DFT results

Crystal  Space group  System  Method  Remark  Result  expt.
LiScNbS₄  P2/m  -  DFT-PBE  doubtful: it includes the strain energy of another functional's geometry  E_f -1.40 eV per atom  -
PdPtF₆  R3̄  -  HSEsol  -  calculated energy band gap 0.00 eV  -
In₂AlAsSb₂  Imm2  (001)-plane biaxial strain: -4.5%  DFT-PBE  -  length of lattice vector a 4.270 angstrom; lattice parameter b 4.308 angstrom; lattice parameter c 19.81 angstrom; ρ 5.240 g/cm³; avg. NN distance r_NN 2.663 angstrom; minimum first-shell distance around As 2.526 angstrom  -
Ga₃B₃N₅As  P3m1  -  rev-vdW-DF2  -  DOS near E_F (about ±0.4 eV) 0.108 states/eV per atom  -
CaTaO₃  Pm3̄m  -1.5% [110] uniaxial strain  DFT-PBE  -  DOS near E_F (about ±0.2 eV) 0.226 states/eV per atom  -
TlKAs₂F₁₂  P1̄  -  PET-MAD-S 1.6 (machine-learned potential)  -  G_Hill 10.26 GPa; polycrystalline Young's modulus (Hill) 26.37 GPa; Poisson's ratio (Voigt–Reuss–Hill average) 0.285; polycrystalline longitudinal elastic wave velocity v_l 2.768 km s⁻¹; polycrystalline transverse sound velocity 1.519 km s⁻¹; Debye temperature (elastic) 206.8 K  -
Sr₂ZrNbO₆  I4/m  -  AM05  -  DOS near E_F (about ±0.2 eV) 0.226 states/eV per atom; ΔE (vs. P4/mmm phase) -17.68 meV atom⁻¹  -
W₃ZrS₄Se₄  P6̄m2  -  PBE+D3(BJ)  -  V/N 19.4 Å³ per atom  -
KGe₂Br₅  I4/mcm  -  DFT-PBEsol  -  softest optical mode frequency at q = 0 (negative if unstable) -59.70 1/cm  -
zirconium diselenide (ZrSe₂)  P3̄m1  -4.5% strain along [112̄0], no Poisson relaxation  DFT (LDA)  -  calculated energy band gap 0.00 eV  unstrained ZrSe2 (P-3m1): band gap 1.18 eV
LaSc₂N₃  P3̄m1  -  DFT-PBEsol  -  incompressibility 170 GPa  -
RbC8  Fddd  +2.4% uniaxial strain along [010], other dimensions held  DFT-PBE  -  uniaxial stress (tension positive) 13.06 GPa  -
Li₂NdMnCu  P4/nmm  -  DFT-PBE  -  E_f 0.16 eV per atom  -
K2LiTe3  Cmcm  -  PW91  -  DOS near E_F (about ±0.4 eV) 0.353 states/eV per atom  -
CrSnO₃  R3  -  DFT-PBEsol  not the ground state  net spin moment 0.00 μB per atom  -
silver sulfide (Ag₂S)  Pn3̄m  -  r2SCAN+D3(BJ)  -  electron effective mass 0.36 mₑ  Ag2S (P21/c): electron mass 0.2 m_e (300 K)
bcc Fe  Im-3m  -  rSCAN  -  net spin moment 2.66 μB per atom  saturation moment per atom 2.2 μB (bulk)
Al₃As₂Sb  P3m1  -  DFT-PBEsol  doubtful  electron effective mass 0.10 mₑ  -
BiVO₃  R3m  -  DFT-PBE  -  E_f -1.65 eV per atom  -
Sr₂TiRuO₆  I4/m  -  DFT-PBEsol  -  E_f -2.60 eV per atom  -
cubic perovskite strontium cobaltite  Pm3̄m  -  revPBE  -  DOS near E_F (about ±0.2 eV) 0.667 states/eV per atom; spin polarization ratio near the Fermi energy -74.75 %; maximum atom-resolved spin moment 1.874 μB  ordered moment 2.1 μB (cubic perovskite, polycrystal, for Co, electrochemical synthesis)
ZrO2  Pca21  -3% uniaxial strain along [010]  PET-MAD-S 1.6 (machine-learned potential)  -  V/N 11.2 Å³ per atom  unstrained ZrO2 (Pca21): volume 11.28 Å³/atom (diffraction)
Ba₂HfTiO₆  P4/mmm  external pressure of 8 GPa  PET-OMat-S (machine-learned potential)  -  V/N 13.3 Å³ per atom  -
BiAsSe₂Te  R3m  fixed BiSbSe₂Te cell  PBE+D3(BJ)  -  avg. NN distance r_NN 2.849 angstrom; ⟨d_NN⟩ (As site, 6-fold coordination) 2.870 angstrom  -
PbSiGe₂  P3m1  +1.5% equibiaxial strain in (0001), other strain components zero  DFT (LDA)  -  density of states at the Fermi level 0.259 states/eV per atom  -
Sc₄O₃Se₃  -  2D slab  LAK  -  VBM depth below vacuum 5.84 eV  -
VMo₃P₄  Pmm2  -  DFT-PBE  -  V/N 14.3 Å³ per atom  -
RuCo₂Ni₂Si₁₀  R3m  (0001)-plane biaxial strain: +1.2%  PET-OMat-S (machine-learned potential)  -  energy difference ΔE with respect to the unstrained lattice 2.264 meV atom⁻¹; ⟨σ_∥⟩ (tension positive) 2.218 GPa  -
Ta₃SbO₁₀  Amm2  -  DFT-PBE  doubtful  electron effective mass 1.18 mₑ  -
CrRuCl6  R3  -  rev-vdW-DF2  -  ρ 3.529 g/cm³; avg. NN distance r_NN 2.344 angstrom; length of lattice vector a 5.927 angstrom; lattice parameter c 16.97 angstrom; ⟨d_NN⟩ (Ru site, 6-fold coordination) 2.361 angstrom  -
W2Ta2STe7  Cm  -  rev-vdW-DF2  -  ρ 9.063 g/cm³; avg. NN distance r_NN 2.676 angstrom; length of lattice vector a 28.32 angstrom; lattice parameter b 3.557 angstrom; lattice parameter c 6.168 angstrom; conventional-cell β 102.6 degrees  -
tin selenide (SnSe)  Cmcm  -0.5% [100] uniaxial strain  rVV10  -  V/N 28.1 Å³ per atom  unstrained SnSe (Fm-3m): volume 27.27 Å³/atom (diffraction)